When tetragonal germanium disulfide in I-42d, #122 is calculated with DD-r2SCANH with spin-orbit coupling, the computed E_gap is 4.02 eV. Experimentally, GeS2 (phase not stated) has a band gap of 3.4 eV.
When ZnGe4Te5 in P3m1, #156 is calculated with HSEsol, the computed E_gap is 0.98 eV.
When SnMoO4 in I4_1/a, #88 is calculated with hybrid DFT (HSE06), the computed E_gap is 2.44 eV.
When 4H-ZnS in P63mc is calculated with hybrid DFT (HSE06), the computed E_gap is 3.32 eV. When ZnS (P63mc) is measured, the band gap is 3.85 eV (4H).
When ZrFePo in F-43m, #216 is calculated with DFT (r2SCAN), the computed E_gap is 0.51 eV.
When C29H4 in P-1 is calculated with hybrid DFT (HSE06), the computed E_gap is 0.15 eV.
We ran r2SCAN+rVV10 on BaLaZrTiN4 in P4mm, #99 and found that its computed E_gap is 0.00 eV.
We ran hybrid DFT (HSE06) on 2H-aluminum phosphide and found that its computed E_gap is 2.66 eV. In the lab, AlP (F-43m) shows a band gap of 2.45 eV (300 K, indirect).
When Sn4S5 in P213 is calculated with hybrid DFT (HSE06), the computed E_gap is 1.79 eV.
We ran DFT (r2SCAN) on orthorhombic lanthanum scandate in Pnma, #62 and found that its computed E_gap is 4.50 eV. In experiments on it, the band gap is 6.0 eV (onset of optical conductivity).
When Sb2S5 in P21212 is calculated with DD-RSH-CAM with spin-orbit coupling, the computed E_gap is 2.67 eV.
We ran hybrid DFT (HSE06) on BaLaThCuAu2Bi4 in Cc and found that its computed E_gap is 0.47 eV.
When Mn2HF3 in P2_1/c, #14 is calculated with r2SCAN+U, the computed E_gap is 3.04 eV.
When SrAc2MoO6 in P21/c is calculated with r2SCAN+U, the computed E_gap is 1.62 eV.
We ran hybrid DFT (HSE06) on Na3TlPd10Se12 in Amm2 and found that its computed E_gap is 1.00 eV.
When CdAs4 in P21/c is calculated with hybrid DFT (HSE06), the computed E_gap is 0.20 eV.